DFT results

formula; symmetry; system; observed; method; remark; result
RbCuTe2Se2; P212121; -; -; DFT (r2SCAN); -; "modulus of rigidity 8 GPa; E-modulus 20 GPa"
NbTi3N4(10-11) surface; P63/mmc, #194; -; -; DFT (r2SCAN); -; γ_surf 2.2 J/m^2
Co4FeV3Ti2Li3Ge5; Imm2, #44; -; -; r²SCAN+rVV10; -; B0 173 GPa
NiAs-type magnesium polonide; -; -; -; phonons at Γ and the response to a field (r²SCAN+rVV10); -; "total (electronic + ionic) dielectric constant passed to AMSET 21.8; effective polar phonon frequency in energy units 29 meV"
Mg12La; I4/mmm, #139; -; -; DFT (r2SCAN); -; "density 2.27 g/cm^3; decomposition energy ΔEd (compound minus competing phases) -2 meV/atom; crystal binding energy relative to isolated atoms 1.95 eV per atom; DOS at the Fermi level 0.37 per eV per atom"
Ca2Sr3Ge2N6(1 1 -1) surface; C2/c, #15; -; -; DFT (r2SCAN); -; γ_surf 0.9 J/m^2
Sb4B2O9; P21, #4; -; -; HSEsol; -; "ion-clamped dielectric constant 2.86; lowest Γ-point optical vibrational wavenumber 14 cm⁻¹; highest optical phonon frequency for q → 0 including the nonanalytic term 1486 cm⁻¹"
Ta6Ba3Si4O26; P-62m, #189; temperature: 300; -; Boltzmann equation in r²SCAN; -; "κl,avg (300 K, phonon BTE, r2SCAN) 3.52 W m⁻¹ K⁻¹; average frequency-normalised phonon broadening at room temperature at the r2SCAN level 2.2 %; relative coherence contribution to the lattice thermal conductivity at room temperature (r2SCAN) 15 %"
PbSnO3; R3c; -; -; r²SCAN+rVV10; -; E_form -1.7 eV per atom
half-Heusler SnCoTa; -; temperature: 300; thermal conductivity 5.7 W/(m K) (300 K, less the electrons' part); DFT (r2SCAN); -; r2SCAN BTE lattice thermal conductivity along c at room temperature 23.22 W m⁻¹ K⁻¹
cubic MoBaO3; -; -; formation enthalpy -289 kcal/mol (298 K); r²SCAN+rVV10; -; E_form -2.7 eV per atom
Hf6O2N; P-31m, #162; -; -; DFT (r2SCAN); -; B0 193 GPa
ordered Sn0.125Ge0.5Si0.375; I-42m, #121; temperature: 300; -; DFT (r2SCAN); -; r2SCAN BTE lattice thermal conductivity along c at room temperature 32.45 W m⁻¹ K⁻¹
AlFeF5; Immm, #71; -; -; derived from displacements and Berry phases for the dielectric response (r²SCAN+U); -; ω_min of the polar optical modes 137 cm⁻¹
B1 yttrium nitride; -; -; density 5.89 g/cm³ (X-ray density), cohesive energy 1197 kJ/mol (heats of formation); DFT (r2SCAN); -; "density 5.83 g/cm^3; decomposition energy ΔEd (compound minus competing phases) -334 meV/atom; crystal binding energy relative to isolated atoms 6.41 eV per atom"
TiAlCl6; P-31m, #162; -; -; r²SCAN+U+rVV10; -; magnetization M 0.0 μ_B/atom
In2LiPTe2(0 0 1) surface; I-4m2, #119; -; -; r²SCAN+rVV10; may be polar; γ_surf 0.9 J/m^2
LiInSi; F-43m; -; -; hybrid DFT (HSE06); -; calculated direct band gap 1.09 eV
ordered Mg0.5Zn0.5Sb2; F222, #22; -; -; hybrid DFT (HSE06); -; calculated direct band gap 1.14 eV
CoTiB; Pnma, #62; -; -; DFT (r2SCAN); -; magnetization M 0.0 μ_B/atom
AlSi2ON3; P63/m, #176; -; -; DFT (r2SCAN); -; electronic contribution to the dielectric constant from r2SCAN 3.65
Ni3Be2O8; R-3m, #166; -; -; r²SCAN+U+rVV10; -; V/N 8 Å³ per atom
Sn3Fe2Sb(0 1 0) surface; Fmm2, #42; -; -; DFT (r2SCAN); -; work function φ 4.5 eV
LaMg3Pd2; P6/mmm; -; -; DFT (r2SCAN); -; "largest site-resolved magnetic moment 0.11 Bohr magnetons; saturation magnetic polarisation Js 0.04 T; spin polarization ratio at the Fermi energy (absolute value) 4 %"
Ti4Pd5Sb5; I-4; -; -; r²SCAN, from the Fermi surface; -; mean plasma energy ħω_p 1.32 eV
WSeS (tungsten sulfoselenide); P-3m1, #164; -; -; r²SCAN+rVV10; -; E_form -0.8 eV per atom
Ga3AsS3; Cm, #8; -; -; r²SCAN+rVV10; -; B0 48 GPa
LuAu2ScS4; Pmc21; -; -; r²SCANh, of the electrons alone, at long wavelengths; -; "Δn 0.368; index of refraction (n) 2.669"
PdPtZn2; P4/mmm; spin-orbit: if heavy; -; the Boltzmann equation for a metal (r²SCAN, scaled by Ziman's formula, with PBEsol's spin-orbit correction); -; Ziman resistivity ρe-ph at T = 77 K 0.73 μΩ cm
Li2GaGeO3N; Pmn21; -; -; hybrid DFT (HSE06); -; magnetization M 0.0 μ_B/atom
MgSc4B4ON2; P-3m1, #164; spin-orbit: if heavy; -; phonons alone in r²SCAN, at 300 K; -; "intrinsic (phonon-limited) resistivity ρe-ph at room temperature (r²SCAN plus SOC correction, if any) 25.45 μΩ cm; electron MFP at room temperature (r²SCAN, incl. SOC correction if any) 9.6 nm"
W2SrBaO2N4(0 0 1) surface; Pc, #7; -; -; DFT (r2SCAN); may be polar; γ_surf 1.8 J/m^2